Computed values

- AlAs (aluminum arsenide), uniaxial strain ∥ [001]: +1.5%: DFT (PBE) strain energy 1.211 meV per atom, uniaxial stress (+ tensile, − compressive) 1.119 GPa
- MgNi2Sn [Fm-3m]: DFT (PBEsol) volume 14.1 Å^3/atom [measured: volume = 14.17 Å³/atom (diffraction)]
- InAlN2 [P3m1]: DFT (PBEsol) volume 12.9 Å^3/atom
- beta-cristobalite silicon dioxide [I-42d], -3% (110) biaxial strain: optB88-vdW theoretical E_g^dir 6.703 eV [measured: unstrained SiO2 (P42/mnm): optical gap = 8.75 eV (single crystal, 290 K, optical absorption threshold)]
- hexagonal YPt5 [P6/mmm]: DFT (PBE) DOS near E_F (about ±0.2 eV) 0.681 states/eV per atom
- tetragonal TaWGe4 [P4/mmm]: DFT (PBE) volume 15.9 Å^3/atom
- cubic Li (lithium metal) [Fm-3m], +1.2% (110) biaxial strain: r2SCAN meta-GGA electron-phonon coupling parameter 0.361, electronic MFP λ_e (T = 300 K) 12.20 nm [measured: unstrained Li (phase not stated): electron–phonon coupling constant = 0.4 (recommended thermodynamic lambda)]
- OsAl2 [I4/mmm], +0.5% biaxial strain in the (110) plane: PBEsol on HSE06 bands + spin-orbit coupling 300 K electron mobility averaged over x, y and z 101.7 cm²/(V s), average electron mobility in the strained plane at 300 K 105.4 cm²/(V s), electron drift mobility at 300 K, perpendicular to the strain plane 94.34 cm²/(V s)
- PbSnSeTe [R3m]: PET-OMAD-S (machine-learned potential) Hill-averaged shear modulus G_H 16.85 GPa, polycrystalline Young's modulus (Hill) 44.94 GPa, C11 70.43 GPa, C12 21.13 GPa, C13 42.99 GPa, C33 51.31 GPa
- tetragonal ordered ZnSe0.25Te0.75 [P-4m2]: PET-OMAD-S (machine-learned potential) Hill-averaged shear modulus G_H 23.71 GPa, polycrystalline Young's modulus (Hill) 61.57 GPa, C11 88.91 GPa, C12 22.67 GPa, C13 41.19 GPa, C33 70.45 GPa
- tetragonal NaAlSi [P4/nmm]: r2SCAN meta-GGA DOS near E_F (about ±0.2 eV) 0.097 states/eV per atom
- cubic AgCuIn [F-43m]: DFT (PBEsol) volume 18.6 Å^3/atom
- zinc blende aluminium phosphide: WC (remark: without LO-TO splitting) highest Γ-point phonon frequency 435 cm^-1 [measured: zone-centre TO phonon = 13.2 THz]
- antifluorite potassium selenide: mBJ theoretical E_g^dir 4.433 eV
- CaC2-I [I4/mmm], at 5 GPa: PET-OMAD-S+D3(BJ) (machine-learned potential) volume 13.9 Å^3/atom [measured: CaC2 (P-1) at ambient pressure: volume = 16.32 Å³/atom (diffraction)]
- Nowotny–Juza lithium zinc nitride: HSE03 theoretical VBM–CBM gap 1.76 eV [measured: band gap = 1.91 eV (at an unstated temperature)]
- TaMoN [P3m1]: DFT (PBEsol) volume 12.7 Å^3/atom [measured: TaMoN (P4/nmm): volume = 12.34 Å³/atom (diffraction)]
- cubic NbIr3 [Pm-3m], fixed HfIr3 cell: DFT (PBE) DOS near E_F (about ±0.2 eV) 0.420 states/eV per atom, ⟨v_F⟩ 5.744 10⁵ m/s
- cubic WNi [Pm-3m]: PET-OMat-S (machine-learned potential) E_f 0.33 eV per atom
- full-Heusler ZrNi2In: DFT (PBEsol) D_calc 8.876 g cm⁻³, nearest-neighbor distance averaged over all atoms 2.699 Å, cell length a 6.232 Å, ⟨d_NN⟩ (Ni site, 8-fold coordination) 2.699 Å [measured: a = 6.288 Å]
- cubic boron nitride: DFT (PBE) Hill-averaged Poisson ratio 0.117, Vickers hardness (empirical model) 57.62 GPa, isotropic aggregate V_P 15.94 km/s, speed of sound (shear waves, polycrystal) 10.50 km/s, elastic-constant Debye temperature T_D 1888 K [measured: Poisson's ratio = 0.121 (cubic, 298 K, isotropic aggregate average from single-crystal elastic constants), Knoop hardness = 5000 kgf/mm² (cubic, approximate), longitudinal speed of sound = 16000 m/s (zinc blende, orientational average, inelastic X-ray scattering), transverse speed of sound = 11200 m/s (zinc blende, orientational average, inelastic X-ray scattering), Debye temperature = 1700 K (zincblende, derived from infrared spectrum, infrared spectroscopy)]
- ZnGeN2 [R-3m], +2.4% biaxial strain in the (0001) plane, other dimensions held: HSE06@PBE theoretical VBM–CBM gap 1.56 eV [measured: unstrained ZnGeN2 (Pna21): band gap = 3.42 eV (powder)]
- Mo3Al5 [P4/mmm]: PET-OMat-S (machine-learned potential) lowest ω_opt(Γ) (< 0 if imaginary) 89.20 cm^-1
- orthorhombic NiB (nickel monoboride) [Cmcm], under an applied pressure of 3 GPa: DFT (PBEsol) cell length a 2.880 Å, b 7.285 Å, lattice parameter c 2.959 Å, D_calc 7.438 g cm⁻³, nearest-neighbor distance averaged over all atoms 1.929 Å, min. Ni–1NN distance 2.074 Å [measured: NiB (Cmcm) at ambient pressure: density = 7.195 g/cm³ (X-ray); NiB (oC8, Cmcm): a = 2.93 Å (on the paper's own axes)]